Q: What does SOGGA give for monoclinic La2YCu3O6 in C2/m (remark: doubtful: it includes the strain energy of another functional's geometry)?
A: The alloy formation enthalpy from the R-3m parent compounds YCuO2 and LaCuO2 is 7.361 meV atom⁻¹.

Q: What does r²SCAN+D3(BJ) give for monoclinic LaY5Cl6 in Cm?
A: The volume is 28.7 Å³/atom.

Task: estimate the SCAN+rVV10 result for rhombohedral SrZnO2 in R-3m.
Answer: volume 18.6 Å³/atom
When SrZnO2 (Pnma) is measured, the volume is 13.90 Å³/atom (diffraction).

Task: estimate the PET-OMat-S (machine-learned potential) result for Mg2LaPd2 in I4/mmm.
Answer: lowest zone-centre optic mode frequency (negative when imaginary) 72.54 cm-1

Task: estimate the DFT (PBEsol) result for tetragonal TiGeTe in P4/nmm (same cell size and shape as HfGeTe) (remark: without LO-TO splitting).
Answer: highest optical phonon frequency at Γ 238 cm-1

Q: What does vdW-DF2 give for fluorite-type NiSi2 (+1% [110] uniaxial strain)?
A: The average DOS within approximately ±0.2 eV of the Fermi level is 0.330 states/eV per atom, the Fermi velocity averaged over the Fermi surface is 7.331 10⁵ m/s, the strain-induced change in total energy is 0.407 meV atom⁻¹ and the σ (uniaxial, tension positive) is 0.981 GPa.

Task: estimate the hybrid DFT (HSE06) result for Rb2Zn2PAs in P-6m2.
Answer: calculated minimum direct band gap 1.144 eV

Q: What does SevenNet-0 (machine-learned potential) give for orthorhombic Hf2TiRu3Fe3Ge3 in Imm2?
A: The volume is 14.1 Å³/atom.

Q: What does HSE06+D3(BJ) give for Hf2PtSe3STe2 in Cm (+1% biaxial strain in the (001) plane)?
A: The calculated E_gap is 0.76 eV.

Q: What does DFT-LDA give for trigonal Si5C in P3m1 (same cell size and shape as Ge5C)?
A: The lowest zone-centre optic mode frequency (negative when imaginary) is 114.8 cm-1.

Q: What does PET-OMat-S (machine-learned potential) give for CaPdCoP2 in F222?
A: The maximum zone-centre phonon frequency ω_max of the modelled cell is 371.9 cm-1.

Q: What does evGW0@r²SCAN give for cubic AlN in F-43m (ε_biax = +2% in the (001) plane)?
A: The calculated E_gap is 4.98 eV.
As measured, unstrained AlN (zincblende, F-43m) has a band gap of 5.4 eV (0 K).

Q: What does optB88-vdW give for ZrInSi2 in P4/mmm (on the lattice of ZrInAl2) (remark: doubtful)?
A: The Fermi velocity averaged over the Fermi surface is 6.312 10⁵ m/s.

Q: What does DFT (r2SCAN) give for orthorhombic Sr2CuO3 in Immm (ε_biax = +1% in the (010) plane)?
A: The longest Cu bond length in the first coordination shell is 1.956 Å and the relative change in the (010) interplanar spacing is -0.635 %.

Task: estimate the hybrid DFT (HSE06) result for orthorhombic Hf2ZrTi3Nb3Ga3 in Cmm2.
Answer: volume 18.1 Å³/atom

Task: estimate the hybrid DFT (HSE06) result for tetragonal TiIrRuGe in I-4m2.
Answer: enthalpy of formation -0.84 eV atom⁻¹